DFT results

SeV2 in #129, [001] axis strained uniaxially by +0.8%
functional: LDA
DOS near E_F (about ±0.2 eV): 0.848 states/eV per atom

PRu6Zn5 in #71
functional: SG4
DOS near E_F (about ±0.4 eV): 1.047 states/eV per atom

CaSeO4 in I41/a
functional: SCAN
theoretical minimum direct band gap: 4.154 eV

MgPbSeTe in #25, in the MgHgSeTe lattice
functional: LDA
theoretical VBM–CBM gap: 0.00 eV

Pb3SeTe2 in #139
functional: LDA
median energy of optical transitions: 1.957 eV

CuGa4Ni5 in #123, -2.4% biaxial strain parallel to (001)
functional: SOGGA
average volume per atom: 11.5 Å3/atom

BrEu2P in #166
functional: PBEsol
average volume per atom: 26.5 Å3/atom
lab value: volume = 30.39 Å³/atom (diffraction)

Ge3Nb2V2 in #166
functional: r2SCAN
remark: doubtful: the run may have ended in a false, metastable or unconverged electronic or spin state
DOS near E_F (about ±0.2 eV): 0.648 states/eV per atom

FO2RbSe in #11, +1.6% biaxial (001) strain at constant perpendicular cell length
functional: PBEsol
directional harmonic mean hole mass ⟨1/m_h*⟩⁻¹: 3.775 m_e
energy difference ΔE with respect to the unstrained lattice: 0.853 meV atom⁻¹
mean in-plane stress σ_∥ (positive = tensile): 0.710 GPa

CCr2Ga MAX phase, -3% biaxial (0001) strain at constant perpendicular cell length
functional: r2SCAN
optical reflectivity at a wavelength of 589 nm: 41.44 %
refractive index at a wavelength of 589 nm: 3.906
imaginary part of the refractive index at 589 nm: 1.616
refractive index at a wavelength of 193 nm: 2.405
imaginary part of the refractive index at 193 nm: 3.237

C10H8I2N2Pt in #15
functional: r2SCAN+D3(BJ)
unit-cell parameter a: 17.18 Å
b: 9.809 Å
c-axis length: 7.462 Å
density ρ: 3.413 g cm⁻³
nearest-neighbor distance averaged over all atoms: 1.303 Å
conventional unit-cell parameter β: 110.6 degrees

Cd3Zn2STe4 in Cm, at 2 GPa
functional: PBEsol
effective mass of electrons: 0.08 m_e

AlLaMgY in #215
functional: revTPSS
remark: doubtful: it includes the strain energy of another functional's geometry
heat of formation: -0.26 eV/atom

CrVF6 in R-3
functional: GAM
average volume per atom: 12.8 Å3/atom

cubic CaO3Ti
functional: r2SCAN+rVV10
threshold energy for strong absorption (10 per micrometer): 3.142 eV
optical reflectivity at a wavelength of 589 nm: 18.85 %
refractive index at a wavelength of 589 nm: 2.535
imaginary part of the refractive index at 589 nm: 0.000
refractive index at a wavelength of 193 nm: 1.894
imaginary part of the refractive index at 193 nm: 1.039
lab value: CaO3Ti (perovskite, optically isometric): refractive index = 2.38 (at 589 nm, stabilised by a few per cent calcium aluminate in solid solution)

LaN2Zr in #166, +1.5% biaxial strain parallel to (0001)
functional: PBEsol
average volume per atom: 14.5 Å3/atom

Rb2Na3Br5 in C2/m
functional: PBEsol
average volume per atom: 31.9 Å3/atom

MoO8V2 in #35, -1% biaxial strain parallel to (010)
functional: r2SCAN
effective mass of electrons: 1.04 m_e

O2Te in #15, [100]–[010] shear strain: +3%
functional: HSE06+D3
directional harmonic mean hole mass ⟨1/m_h*⟩⁻¹: 1.031 m_e
energy difference ΔE with respect to the unstrained lattice: 0.624 meV atom⁻¹
shear stress: 0.458 GPa

AsS in Fm-3m
functional: HSE06+D3(BJ)
DOS near E_F (about ±0.2 eV): 0.549 states/eV per atom
mean Fermi speed: 13.20 10⁵ m/s

CoTa5W4 in #123
functional: r2SCAN
heat of formation: -0.07 eV/atom

OSe2TeY in #129
functional: PBEsol
heat of formation: -1.59 eV/atom

AgSe in #87, [001] axis strained uniaxially by -1.2%
functional: PET-OMAD-S (machine-learned potential)
average volume per atom: 23.5 Å3/atom

Fe3CoPt2 in P2/m
functional: r2SCAN
DOS near E_F (about ±0.2 eV): 0.435 states/eV per atom
spin polarization around the Fermi energy: -43.66 %
maximum atom-resolved spin moment: 3.111 Bohr magnetons

GeILaZn in #166
functional: r2SCAN+D3(BJ)
heat of formation: -1.10 eV/atom

C10Br8N2 in P21/c, at 2 GPa
functional: rVV10
remark: doubtful
directional harmonic mean hole mass ⟨1/m_h*⟩⁻¹: 2.341 m_e

FeGa4Al in I4/mcm, +2% uniaxial strain along [110]
functional: PBEsol+DMFT
theoretical VBM–CBM gap: 0.00 eV

CuVO3 in Im-3, +0.8% biaxial strain in the (111) plane
functional: PBEsol
optical reflectivity at a wavelength of 589 nm: 28.22 %
refractive index at a wavelength of 589 nm: 1.660
imaginary part of the refractive index at 589 nm: 1.475
refractive index at a wavelength of 193 nm: 1.801
imaginary part of the refractive index at 193 nm: 1.048

Li2Se3U in #12
functional: SevenNet-0 (machine-learned potential)
G_Hill: 13.96 GPa
polycrystalline Young's modulus (Hill): 37.16 GPa
Poisson's ratio (Voigt–Reuss–Hill average): 0.331
polycrystalline longitudinal sound velocity: 3.046 km s⁻¹
speed of sound (shear waves, polycrystal): 1.533 km s⁻¹
θ_D^el: 180.6 K

Ag4In3Y2 in #164
functional: r2SCAN+rVV10
DOS near E_F (about ±0.2 eV): 0.306 states/eV per atom

Ag3AlGa2S6 in #157, ordered P31m structure with 67% unlike-atom pairs
functional: HSEsol
theoretical VBM–CBM gap: 1.97 eV

Mn2Ni5Si in Pbam
functional: r2SCAN
magnetization M: 1.25 μB per atom